Calculations on a (0001) slab of corundum-type In₂O₃ (9.8 Å film) with HSE06@PBE yield a calculated energy band gap of 2.64 eV. Experiment gives bulk In2O3 (corundum type, R-3c) a band gap of 3.0 eV (approximate). Calculations on BaCaLi₂Zn₂ (Amm2, no. 38) with SCAN yield a calculated energy band gap of 0.00 eV. Calculations on Tl (P63/mmc) with PBEsol+SOC yield a calculated energy band gap of 0.00 eV. Experimentally, it has a band gap of 0 eV (a metal, no gap). Calculations on Ta₂W₄C₃N₃ (Cm, no. 8) with WC yield a calculated energy band gap of 0.00 eV. Calculations on a (112̄0) slab of CsBiF₆ (R3̄, no. 148) (8.0 Å film) with HSE06@PBE yield a calculated energy band gap of 5.57 eV. Calculations on La₂OSeS (Pmn2₁, no. 31) with GGA-PBEsol yield a calculated energy band gap of 1.84 eV. With r²SCAN, we obtain for CaSiGe (R3m, no. 160) a calculated energy band gap of 0.00 eV. Calculations on Co2Ag2SiGe3 (Pm) with GGA-PBE yield a calculated energy band gap of 0.00 eV. With GGA-PBE, we obtain for a (111) slab of Fe₃Ge (about 8 Å thick, with Pt for the outermost Fe) a calculated energy band gap of 0.00 eV. With GGA-PBE, we obtain for a 2D slab of Mo₂Se₂STe a calculated energy band gap of 1.32 eV. Calculations on Ti2MoWC2N2 (Pm) with r²SCAN yield a calculated energy band gap of 0.00 eV. With HSE06@PBE, we obtain for Na₂TaNbO₆ (R3, no. 146) a calculated energy band gap of 4.67 eV. Calculations on SnGeSb2Te5 (Cm) with GGA-PBE yield a calculated energy band gap of 0.00 eV. Calculations on a 2D slab of ε-InSe (1 layer) with PBE+D3(BJ) yield a calculated energy band gap of 1.62 eV. When InSe (P-6m2) is measured, the optical gap is 1.9 eV (film, 2 layers, 300 K, photoluminescence). Calculations on PbSnS₂ (Amm2, no. 38) with HSE06@PBE yield a calculated energy band gap of 1.07 eV. Measurements on PbSnS2 (Pnma) find an optical gap of 1.05 eV. With r²SCAN+rVV10, we obtain for a (110) slab of rock-salt MgO (17.9 Å film) a calculated energy band gap of 2.64 eV. As measured, bulk MgO (Fm-3m) has a band gap of 7.7 eV (approximate). Calculations on the (100) surface of Pt3In5Ga (I-4m2) (4.5 Å film) with AM05 yield a calculated energy band gap of 0.00 eV. With r²SCAN+rVV10, we obtain for YbH2 (Pnma) (remark: 4f levels left out) a calculated energy band gap of 3.23 eV. With HSE06, we obtain for a (110) slab of Cs₂Ga₂Br₃Cl₃ (Fmm2, no. 42) (7.5 Å film) a calculated energy band gap of 3.66 eV. Calculations on the (010) surface of HfZrN2 (C2/m) (6.5 Å film) with revPBE yield a calculated energy band gap of 0.00 eV. Calculations on vacancy-ordered double perovskite Cs₂PtCl₆ (Fm3̄m, no. 225) with HSE06@PBE yield a calculated energy band gap of 3.41 eV. In experiments on Cs2PtCl6 (Fm-3m), the optical gap is 2.16 eV (powder). With GGA-PBE, we obtain for a (100) slab of HfO₂ (P4₂/nmc, no. 137) (10.8 Å film) a calculated energy band gap of 3.85 eV. Experimentally, HfO2 (phase not stated) has a band gap of 6.0 eV (gate oxide). Calculations on a (100) slab of ordered Cd₀.₅Hg₀.₅S (Pmn2₁, no. 31) (6.3 Å film) with HSE06@PBE yield a calculated energy band gap of 2.54 eV. Calculations on a (112̄0) slab of NaBiS₂ (R3̄m, no. 166) (4.1 Å film) with HSE06@PBE yield a calculated energy band gap of 3.10 eV. Experiment gives NaBiS2 (alloy, Fm-3m) a band gap of 1.4 eV (nanostructure, optical absorption). With rev-vdW-DF2, we obtain for a (010) slab of ordered Hf₀.₅Ti₀.₅O₂ (P2₁2₁2, no. 18) (10.1 Å film) a calculated energy band gap of 2.83 eV. Experiment gives Hf0.5Ti0.5O2 (orthorhombic, Pbcn) an optical gap of 3.42 eV (film, annealed, indirect allowed transition, XPS Hf:Ti 0.38:0.62, optical absorption). With BLYP, we obtain for MgAl5 (C2/m) a calculated energy band gap of 0.00 eV. Calculations on Ca₂CrWO₈ (I4̄m2, no. 119) with HSE03 yield a calculated energy band gap of 3.88 eV. Calculations on a 2D slab of beta-MgCl₂ (4 layers) with PBE0@PBE yield a calculated energy band gap of 7.83 eV. Experiment gives bulk MgCl2 (R-3m) a band gap of 9.2 eV. Calculations on Sn₂Si₅C₅ (Cm, no. 8) with GGA-PBEsol yield a calculated energy band gap of 0.00 eV. Calculations on a (110) slab of In₄Se₃ (Pnnm, no. 58) (9.3 Å film) with HSE06 (remark: doubtful: the step to a band edge, which was taken from another method's bands, may not hold here) yield a calculated energy band gap of 0.51 eV. Measurements on bulk In4Se3 (Pnnm) find a band gap of 0.65 eV. Calculations on a (101̄0) slab of Mg₅Au (R32, no. 155) (9.3 Å film) with LDA yield a calculated energy band gap of 0.00 eV. With GGA-PBEsol, we obtain for a (100) slab of ordered Ge₀.₅Si₀.₅O₂ (Cmmm, no. 65) (9.2 Å film) a calculated energy band gap of 2.67 eV.